| compound | symmetry | case | method | remark | result | measured |
|---|---|---|---|---|---|---|
| Ca2CoNiN2 | P4_2/mnm | - | PBEsol | - | density of states N(E) averaged over approximately EF ± 0.4 eV 0.467 states/eV per atom; spin polarization ratio near the Fermi energy -1.17 %; highest spin magnetic moment among all atomic sites 0.591 μ_B | - |
| TiCu6Al6 | C2/m | Al_Cu× (site 2 of 2), 26-atom cell, from the pure elements | r2SCAN | - | formation energy E_f 0.49 eV | - |
| Y2Pd3AgAl4 | P-4m2 | - | MN15-L | - | density of states N(E) averaged over approximately EF ± 0.4 eV 0.599 states/eV per atom | - |
| ordered Mg0.5Zn0.5Sc2Se4 | F-43m | - | r2SCAN | - | average volume per atom 24.4 Å³ per atom | - |
| Ti2CrRh | P4/mmm | - | vdW-DF3-opt1 | - | density of states N(E) averaged over approximately EF ± 0.4 eV 0.831 states/eV per atom | - |
| Ti2GaC | R-3m | C_Ga×, 64-atom cell, from the pure elements | r2SCAN | - | formation energy E_f 3.49 eV | - |
| NaHgPS4(100) surface | I-4 | 12.7 Å film | HISS | doubtful: the cells may differ in a second way, such as a distortion that only some of them made, so their differences needn't come from the stated change | EA 2.85 eV | - |
| AgH4WNS4 | I-4 | As substituting for N, 1 in 4 | DD-PBE0 | - | calculated widest DOS gap near the Fermi level EF 2.827 eV; calculated E_LUMO − E_HOMO 2.827 eV | - |
| ordered Sc0.375In0.25Al0.375N | P2/m | N_i×, 32-atom cell, from the pure elements | LDA | doubtful: it includes the strain energy of another functional's geometry | formation energy E_f 2.55 eV | - |
| Ba2Mg6Si2Ge | Amm2 | - | r2SCAN | - | density of states N(E) averaged over approximately EF ± 0.4 eV 0.354 states/eV per atom; energy of mixing ΔE_mix (reference states: Ba2Mg6Ge3 and Ba2Mg6Si3, both in space group P-62m) -0.060 meV atom⁻¹ | - |
| NbVC | C2/m | neutral vanadium on the Nb site, 36-atom cell | r²SCAN+SOC | - | density of states N(E) averaged over approximately EF ± 0.4 eV 0.539 states/eV per atom | - |
| Sr2Co3O5 | Immm | - | OFR2 | - | total magnetic moment per atom 0.70 Bohr magnetons per atom | - |
| ordered CsK0.5Rb0.5Te3 | Cm | - | LDA | doubtful: it includes the strain energy of another functional's geometry | energy of mixing ΔE_mix (reference states: CsRbTe3 and CsKTe3, both in space group Cmc21) 0.635 meV atom⁻¹ | - |
| ordered BaSe0.5Te0.5(110) surface | P4/mmm | 16.9 Å film | TASK | - | EA 1.26 eV | - |
| NaCdPS4(100) surface | I-4 | 9.6 Å film | TASK | - | EA 2.59 eV | - |
| Pt3TiNi2Al9 | R3 | - | LDA | - | density of states N(E) averaged over approximately EF ± 0.4 eV 0.435 states/eV per atom; energy of mixing ΔE_mix (reference states: PtNiAl3 and PtTiAl3, both in space group P3m1) 67.93 meV atom⁻¹ | - |
| β-RbSiH3 | - | Rb_i×, 30-atom cell, from the pure elements | HSE06 | doubtful: it includes the strain energy of another functional's geometry | formation energy E_f 2.06 eV | - |
| BaAuGa2(001) surface | Cmcm | 14.4 Å film | r2SCAN | - | γ_surf 0.73 J m⁻² | - |
| sanmartinite (ZnWO4) | - | - | r2SCAN | - | lattice parameter along the a axis 4.675 angstrom; lattice constant b 5.725 angstrom; unit-cell parameter c 4.913 angstrom | a = 4.689 Å (single crystal, 293 K, single-crystal X-ray diffraction, on the paper's own axes) |
| Zr4RhCu3 | R-3m | - | optB88-vdW | - | density of states N(E) averaged over approximately EF ± 0.4 eV 0.883 states/eV per atom | - |
| TaMo3Se6Te2 | P1 | v_Mo× (site 3 of 3), 24-atom cell, from the pure elements | HSE06 | doubtful: it includes the strain energy of another functional's geometry | formation energy E_f 4.53 eV | - |
| MgAl2TiO6 | R3 | S_O (site 1 of 2), 1 in 24 | r²SCAN+D3(BJ) | doubtful: the cell isn't fully relaxed | substitution energy E_sub 5.48 eV | - |
| MnHfF6 | Fm-3m | Ta_Hf, 1 in 4 | PBEsol | - | substitution energy E_sub 4.11 eV | - |
| VPd2NiGe2 | P-4m2 | - | HSE06 | - | density of states N(E) averaged over approximately EF ± 0.4 eV 0.376 states/eV per atom; spin polarization ratio near the Fermi energy -19.77 %; highest spin magnetic moment among all atomic sites 2.299 μ_B | - |
| BaInTaO5(010) surface | C2/c | 9.7 Å film | r²SCAN+D3(BJ)-ATM | - | E_vac − E_VBM 5.37 eV | - |
| IrN2 | P21/c | C substituting for N (site 2 of 2), 1 in 24 | r²SCAN+rVV10 | doubtful: it includes the strain energy of another functional's geometry | substitution energy E_sub 1.02 eV | - |
| ordered Hf0.5Ti0.5Se2(110) surface | Imma | 12.9 Å film | GAM | doubtful: it includes the strain energy of another functional's geometry | γ_surf 0.21 J m⁻² | - |
| ordered Cd0.2Zn0.8O | I4/mmm | - | HSE06 | - | lattice parameter along the a axis 4.423 angstrom; lattice constant b 4.423 angstrom; unit-cell parameter c 21.75 angstrom; ρ 7.087 g/cm3; ⟨dNN⟩ 2.097 angstrom; avg. distance from Cd to its 6 NNs 2.256 angstrom | - |
| LiBeAs | P6_3mc | - | EV93 | - | electron band mass 0.41 m0 | - |
| Nb6CuAsP | P-6 | - | PBEsol | - | ρ 8.327 g/cm3; ⟨dNN⟩ 2.547 angstrom; lattice parameter along the a axis 6.948 angstrom; unit-cell parameter c 3.467 angstrom; avg. distance from P to its 9 NNs 2.581 angstrom; avg. distance from As to its 9 NNs 2.795 angstrom | - |
| Ba4AsSe2 | P2_1/m | Se_As×, 28-atom cell, from the pure elements | r2SCAN | - | formation energy E_f -0.93 eV | - |
| Pt7Ag2(0001) surface | P-31m | 20.7 Å film | HSEsol | doubtful: it includes the strain energy of another functional's geometry | γ_surf 1.56 J m⁻² | - |